Simulation summary

Task: estimate the DFT-PBEsol result for Ca2Si3S in R-3m (compare: mixture).
Answer: volume calculated with the PBEsol functional 21.71 Å3/atom and PBEsol formation energy -0.925 eV atom⁻¹

Task: estimate the DFT-PBEsol result for OsRe₄C in Pmm2 (compare: mixture).
Answer: volume calculated with the PBEsol functional 12.88 Å3/atom and PBEsol formation energy -0.072 eV atom⁻¹

Task: estimate the DFT-PBEsol result for C15 Ni₂Y (compare: elements).
Answer: volume calculated with the PBEsol functional 14.72 Å3/atom and PBEsol formation energy -0.439 eV atom⁻¹
When it is measured, the volume is 15.36 Å³/atom (diffraction).

Task: estimate the DFT-PBEsol result for MoB2O6 in P1 (compare: mixture).
Answer: volume calculated with the PBEsol functional 12.69 Å3/atom and PBEsol formation energy -2.185 eV atom⁻¹

Task: estimate the DFT-PBEsol result for RaTl₂GeTe₄ in P4̄2₁c (compare: mixture).
Answer: volume calculated with the PBEsol functional 34.09 Å3/atom and PBEsol formation energy -0.544 eV atom⁻¹

Q: What does DFT-PBEsol give for BeNa₂O₂ in Ibam (compare: mixture)?
A: The volume calculated with the PBEsol functional is 10.25 Å3/atom and the PBEsol formation energy is -1.919 eV atom⁻¹.
Experiment gives BeNa2O2 (P21) a volume of 11.89 Å³/atom (diffraction).

Task: estimate the DFT-PBEsol result for Co₂Fe₃Dy in P6/mmm (compare: mixture) (remark: 4f levels left out).
Answer: volume calculated with the PBEsol functional 13.63 Å3/atom and PBEsol formation energy -0.055 eV atom⁻¹

Task: estimate the DFT-PBEsol result for Tc2Al in I4/mmm (compare: elements).
Answer: volume calculated with the PBEsol functional 13.77 Å3/atom and PBEsol formation energy -0.399 eV atom⁻¹